O₄SnW (space group No. 198) | r²SCAN | volume 16.6 Å³/atom [measured: O4SnW (Pnna): volume = 13.65 Å³/atom (diffraction)]
BiInS₂ (space group No. 12) | HSE06 | volume 25.8 Å³/atom
O₃SZn₄ (space group No. 121), pressure: 4 GPa | r²SCAN | volume 13.0 Å³/atom
C14 Be₂Mo | GGA-PBEsol | volume 10.2 Å³/atom
CaAg4Sb2 (space group R-3m) | PET-OMAD-S (machine-learned potential) | volume 21.3 Å³/atom
AgF₃ (space group No. 167) | r²SCAN (remark: doubtful) | volume 16.6 Å³/atom
NaSrSeCl (space group R3m) | MS2 | volume 28.1 Å³/atom
P₂ScV₂Zr (space group No. 107) | r2SCAN+SOC | volume 15.3 Å³/atom
BiNbO₆Sr₂ (space group No. 12) | MACE-MPA-0 (machine-learned potential) | volume 15.4 Å³/atom
N₄TiV₂W (space group No. 156) | PET-OMAD-S (machine-learned potential) | volume 9.1 Å³/atom
GaInSb₂ (space group No. 160) | TM (remark: doubtful: the cell isn't fully relaxed) | volume 31.3 Å³/atom
ZrSn3S6Te2 (space group P3m1) | LDA | volume 23.5 Å³/atom
ZrSnS2Te2 (space group P3m1), -1.5% uniaxial strain along [11-20] | rVV10 | volume 27.9 Å³/atom
BInN₂ (space group No. 115) | PET-OMat-S (machine-learned potential) | volume 10.2 Å³/atom
GeO₆Sr₂Ti (space group No. 225) | LDA | volume 11.2 Å³/atom
K₂Se₃Te (space group No. 9) | LDA | volume 30.9 Å³/atom
AsCa₂Cs₂P (space group No. 99) | r²SCAN | volume 36.1 Å³/atom
GaLiSSe (space group No. 24) | HSE06 | volume 21.6 Å³/atom
Be₂CdS₅Zn₂ (space group No. 160), pressure: 16 GPa | GGA-PBEsol | volume 15.6 Å³/atom
AuCHf₂ (space group No. 160) | r²SCAN | volume 16.4 Å³/atom
YLuTaAsO8 (space group I-4m2) | LDA+U | volume 13.2 Å³/atom
AlN (space group R3m), at 7.5 GPa | PET-MAD-S 1.6 (machine-learned potential) | volume 10.1 Å³/atom [measured: AlN (P63mc) at ambient pressure: volume = 10.43 Å³/atom (diffraction)]
YSeF (space group P63/mmc) | LDA | volume 17.1 Å³/atom [measured: YSeF (Pnma): volume = 21.28 Å³/atom (diffraction)]
AlCo₂Ni (space group No. 123) | HSE06 | volume 11.7 Å³/atom